DFT results

La2AgZnSb4 (P-4m2)
functional: RPBE
DOS within ~0.2 eV of E_F: 0.203 states/eV per atom

ordered GeS0.25Se1.75 (C2), (010) plane strained biaxially by +0.5%
functional: PBE+D3(BJ)
remark: doubtful: it relaxed to a cell whose proportions differ from the given one's by over 8%
atomic volume: 26.2 Å3/atom

Lu2Mn2Ga2O9 (Pbam)
functional: PBE+U
total magnetic moment per atom: 0.00 μB/atom

In2SeS (P3m1), at 4.5 GPa
functional: PBE0@PBE
calculated lowest direct bandgap: 2.096 eV

HfZrTiGeO8 (I-4)
functional: PBEsol
a: 4.899 angstrom
c: 10.41 angstrom
ρ_calc: 6.888 g/cm³
nearest-neighbor distance averaged over all atoms: 1.868 angstrom

Pb2Si4C3Ge3 (P3m1)
functional: rev-vdW-DF2
a: 3.415 angstrom
c: 21.59 angstrom
ρ_calc: 5.943 g/cm³
nearest-neighbor distance averaged over all atoms: 2.156 angstrom

ordered In0.5Al0.5N (P3m1)
functional: HSE06@PBE
calculated E_g: 1.30 eV
measured: In0.5Al0.5N (alloy, wurtzite, P63mc): optical gap 2.56 eV (film, sputtered on sapphire, degenerate n-type 10^20-10^21 cm-3, Burstein-Moss shifted)

A-type Gd2O3, +1.6% uniaxial strain parallel to [0001]
functional: PBE
atomic volume: 14.6 Å3/atom
measured: unstrained Gd2O3 (Ia-3): volume 15.70 Å³/atom (diffraction)